First-principles data

formula  symmetry  functional  Mn²⁺ emission energy [eV]
Mg3ZnO4  Pm-3m  a hybrid's calculation of manganese's light (HSE06 ΔSCF on r2SCAN+U's structure, scaled to measurement)  1.745
BaCa2Si3O9  P-1  a hybrid's calculation of manganese's light (HSE06 ΔSCF on r2SCAN+U's structure, scaled to measurement)  2.16